- BiCu2LaBa2O7 [Pmm2]: DFT-r2SCAN cell volume per atom 15.2 Å^3/atom
- ordered Ba0.5Sr0.5Zr0.5Hf0.5O3 [Pmmm], at 2.5 GPa: SevenNet-l3i5+D3(BJ) (machine-learned potential) cell volume per atom 14.3 Å^3/atom
- Ni3PdSi4 [Pm], +1.5% biaxial strain parallel to (100): DFT-PBE cell volume per atom 13.2 Å^3/atom
- AlTi [Pmmm], chemically ordered, P4/mmm: EAM (force field) cell volume per atom 16.7 Å^3/atom
- δ-MoN [P63mc], at 10 GPa: DFT-PBE cell volume per atom 9.8 Å^3/atom [lab value: MoN (P63mc) at ambient pressure: volume 10.01 Å³/atom (diffraction)]
- La4P2O3 [P-6m2]: DFT-PBE cell volume per atom 22.1 Å^3/atom
- ordered In0.25Ga0.75Te0.5Se0.5 [P3m1], -1% biaxial strain parallel to (0001): PBE+D3(BJ) cell volume per atom 28.0 Å^3/atom
- ordered ZnSe0.4Te0.6 [I-4m2], +1.5% [001] uniaxial strain: DFT-PBE cell volume per atom 27.2 Å^3/atom
- Mg2TiSiO6 [R3]: MACE-MPA-0 (machine-learned potential) cell volume per atom 9.8 Å^3/atom
- HfSiC2 [P3m1]: PET-OMat-S (machine-learned potential) cell volume per atom 13.3 Å^3/atom
- GaAlAsSb [R3m]: DFT-PBEsol cell volume per atom 25.7 Å^3/atom
- Ni3PdGeSi3 [Pm]: DFT-PBEsol cell volume per atom 12.8 Å^3/atom